Calculated properties

Boltzmann equation in r²SCAN gives ordered In0.5Ga1.5O3 (#146) (temperature: 300) a mean lattice thermal conductivity at 300 K by the Boltzmann equation in r2SCAN of 9.24 W/(m K), a lattice thermal conductivity in its worst direction at 300 K by the Boltzmann equation in r2SCAN of 9.04 W/(m K), a ratio of the best direction's lattice thermal conductivity to the worst's at 300 K by the Boltzmann equation in r2SCAN of 1.07, a mean width of the phonons, as a share of their frequency, at 300 K by the Boltzmann equation in r2SCAN of 2.21 % and a share of the lattice thermal conductivity that is tunnelling between modes at 300 K by the Boltzmann equation in r2SCAN of 4.91 %.
rev-vdW-DF2 predicts that N4 Sc3 Ti2 (#164) has a formation energy of -1.81 eV per atom.
G0W0@r²SCAN gives NdBiAl2O6 (Imm2) (remark: 4f levels left out) a calculated least direct gap by G0W0, before the exciton of 4.98 eV.
DFT (r2SCAN) gives Cu3Al (Pmmn) a spin polarisation of the current, negative for the minority spin of 0.00 %, a lowest plasma frequency of any direction of 7.36 eV, a highest plasma frequency of any direction of 8.94 eV, a resistivity times mean free path of 7.9 10⁻¹⁶ Ω m², a resistivity times mean free path, along the best axis of 6.8 10⁻¹⁶ Ω m² and a resistivity times mean free path, along the worst axis of 9.2 10⁻¹⁶ Ω m².
hybrid DFT (HSE06) gives Ga2 O4 Pb1 (#40) a volume of 15.4 Å³ per atom. As measured, it has a volume of 15.07 Å³/atom (diffraction).
a device simulation on DFT inputs predicts that Ni1 Ra1 S2 (#63) (wavelength: 430, thickness: 400, diameter: 20, bias: 0.8, gap: HSE06, bands: semilocal, electron mobility: 26) (remark: with an input set by hand) has a mobility of electrons in the photodiode of 26.0 cm²/(V s).
DFT (r2SCAN) predicts that Cu4 In1 Lu1(11-22) surface (#186) has a surface energy of 1.54 J/m².
Boltzmann equation in r²SCAN+U predicts that GdFeO3 perovskite (remark: without scattering by spins) has a ratio of the best direction's lattice thermal conductivity to the worst's at 300 K by the Boltzmann equation in r2SCAN+U of 1.12, a lattice thermal conductivity in its worst direction at 300 K by the Boltzmann equation in r2SCAN+U of 5.31 W/(m K) and a mean lattice thermal conductivity in r2SCAN+U at 300 K of 5.67 W/(m K).
DFT (r2SCAN) gives Au4 In9 Nd11 (#65) a ratio of the second-greatest to the greatest of the three principal plasma energies of 0.53, a share of sunlight that a flat surface absorbs of 43 %, a transmittance of daylight through a film 10 nm thick of 20 %, a plasmonic quality −ε1/ε2 at 633 nm of 0.00, a reflectance at 633 nm of 54 % and a contrast of the reflectance between polarisations at 633 nm of 3 points.
r²SCAN+rVV10 gives Pd2 Sb1 Te1 (#187) a net magnetic moment of 0.00 μB per atom.
r²SCANh gives Ba2 O6 Te1 Zn1 (#12) a formation energy of -2.21 eV per atom.
HSE06, on the structure from r²SCAN, of the electrons alone, at long wavelengths predicts that CaGeO3 wollastonite (P-1) has a refractive index in HSE06 of 1.684 and a birefringence in HSE06 of 0.027.
hybrid DFT (HSE06) predicts that Ge1 S2 Sr2 Te2 (#11) has a calculated band gap of 1.07 eV.
AMSET without the carriers' screening of phonons (r²SCAN's bands fitted to HSE06's, with spin-orbit coupling) gives pyrite-type MgSe2 (#205) (temperature: 900, bands: hse06, carriers: holes, doping: 19) a Seebeck coefficient with 10¹⁹ holes per cm³ at 900 K by AMSET of 543 μV/K, a peak power factor with holes at 900 K by AMSET of 17.7 μW/(cm K²), a peak power factor with holes at 900 K by AMSET along the best axis of 17.7 μW/(cm K²), a ratio of the best axis's peak power factor with holes at 900 K by AMSET to the worst axis's at that doping of 1.0 and a peak figure of merit with holes at 900 K for an assumed lattice of 1.04.
r²SCANh gives Ag1 Dy1 Se2 (#109) (remark: 4f moments left out) a net magnetic moment of 0.00 μB per atom.
r²SCAN, intrinsic part, bands filled at 300 K gives C2 Ta1 Zr1 (#166) a spin Hall conductivity in r2SCAN with the spin along its own flow of 62 ħ/e S/cm and a spin Hall conductivity in r2SCAN of -205 ħ/e S/cm.
r²SCAN0 gives Li2O (Fm-3m) a formation energy of -2.01 eV per atom. Experiment gives it a formation enthalpy of -142.4 kcal/mol (fluorite type, 298 K).
r²SCAN+rVV10 gives inverse perovskite Ba3PbO (Pm-3m) (remark: only rough, in a semimetal) a ratio of the second-greatest to the greatest of the three principal plasma energies of 1.
DFT (r2SCAN) predicts that Au3 Ba1 Si1 (#129) has a formation energy of -0.61 eV per atom.
r²SCAN+rVV10 predicts that the (103) surface of InSe (I4/mmm) has a surface energy of 0.48 J/m².
DFT (r2SCAN) gives Na2 Pd1 Se2(010) surface (#36) a surface energy of 0.50 J/m².
an optimally tuned hybrid (PBE-based, with a spin-orbit correction) gives K1 O3 Rb1 Sn2 (#166) a calculated excess of the least direct gap over the band gap, by the optimally tuned hybrid of 0.00 eV.
hybrid DFT (HSE06) gives LaInO3 (P63cm) a calculated band gap of 3.64 eV.
DFT (r2SCAN) gives the (131) surface of PuRuB4 (Cmmm) a work function of 3.86 eV.